{"compound": "LiNaNb₂O₆", "space_group": "No. 146", "system": "+2% biaxial strain in the (0001) plane", "method": "r²SCAN", "calculated electronic band gap [eV]": 3.47}
{"compound": "spinel Mg₂O₄V", "system": "no spin", "method": "LAK", "calculated electronic band gap [eV]": 0.00}
{"compound": "Pb4Sn2P2O13", "space_group": "Imm2", "method": "LDA", "calculated electronic band gap [eV]": 0.84}
{"compound": "Ag₃Ir₃Sb₂", "space_group": "No. 99", "method": "GGA-PBE", "calculated electronic band gap [eV]": 0.00}
{"compound": "NaNbO₂", "space_group": "No. 194", "method": "GW (G₀W₀@PBE)", "calculated electronic band gap [eV]": 2.16}
{"compound": "Si₅Sn₃", "space_group": "No. 6", "method": "optB86b-vdW", "calculated electronic band gap [eV]": 0.20}
{"compound": "AlYO3", "space_group": "P3m1", "method": "LDA", "calculated electronic band gap [eV]": 3.07}
{"compound": "In2TeSe", "system": "sheet, +2% uniaxial strain in its plane, at right angles to a shortest lattice vector", "method": "r²SCAN", "calculated electronic band gap [eV]": 1.50}
{"compound": "OZr₃", "space_group": "No. 182", "system": "-1.5% uniaxial strain along [11-20]", "method": "GGA-PBEsol", "calculated electronic band gap [eV]": 0.00}
{"compound": "AsGa₂P", "space_group": "No. 156", "system": "+1.5% biaxial strain in the (0001) plane", "method": "PBE0@PBE", "calculated electronic band gap [eV]": 2.03, "measured": "unstrained AsGa2P (alloy, F-43m): band gap 2.0 eV (300 K)"}
{"compound": "Co₂Fe₃Ni", "space_group": "No. 65", "system": "+2% biaxial strain in the (001) plane", "method": "GGA-PBE", "calculated electronic band gap [eV]": 0.00}
{"compound": "Ga₂S₂Te", "space_group": "No. 109", "system": "-3.6% biaxial strain in the (001) plane, other dimensions held", "method": "GGA-PBE", "calculated electronic band gap [eV]": 1.76}
{"compound": "Co₃Si₄Ta₂", "space_group": "No. 164", "method": "r²SCAN", "calculated electronic band gap [eV]": 0.00}
{"compound": "AsNb₄P₃", "space_group": "No. 9", "system": "Cc order with 38% unlike pairs", "method": "HSE03", "remark": "doubtful: the step to a band edge, which was taken from another method's bands, may not hold here", "calculated electronic band gap [eV]": 0.00}
{"compound": "Br₂Pb", "space_group": "No. 64", "method": "LDA", "remark": "doubtful: a label or description may not fit the structure that was computed", "calculated electronic band gap [eV]": 2.27, "measured": "Br2Pb (Pnma): optical gap 3.93 eV (8 K, two-photon excitation spectroscopy)"}
{"compound": "rock-salt CaS", "space_group": "No. 225", "system": "at 1.5 GPa", "method": "r²SCAN", "calculated electronic band gap [eV]": 2.76, "measured": "CaS (NaCl type, Fm-3m) at ambient pressure: band gap 4.43 eV (single crystal, 2 K, indirect, X conduction band to Gamma valence band)"}
{"compound": "YInN2", "space_group": "P-3m1", "system": "at 6 GPa", "method": "HSE06@PBE", "calculated electronic band gap [eV]": 1.90}
{"compound": "AsCaO₆V", "space_group": "No. 8", "system": "+1% biaxial strain in the (001) plane, other dimensions held", "method": "LDA", "calculated electronic band gap [eV]": 2.05}
{"compound": "Al₆CoRu₃", "space_group": "No. 156", "method": "GGA-PBEsol", "calculated electronic band gap [eV]": 0.00}
{"compound": "tetragonal PbTiO3", "space_group": "P4mm", "system": "+1% biaxial strain in the (110) plane", "method": "HSE", "calculated electronic band gap [eV]": 2.93}
{"compound": "Zn2AsI", "space_group": "P-6m2", "system": "at 0.5 GPa", "method": "LDA", "calculated electronic band gap [eV]": 0.00}
{"compound": "S₂W", "system": "2D sheet, +1% biaxial strain in its plane", "method": "PBEsol+SOC", "calculated electronic band gap [eV]": 0.00}
{"compound": "Al₂CuIr", "space_group": "No. 156", "method": "GGA-PBEsol", "calculated electronic band gap [eV]": 0.00}
{"compound": "BC₇Cs", "space_group": "No. 38", "method": "HSE06@PBE", "calculated electronic band gap [eV]": 0.62}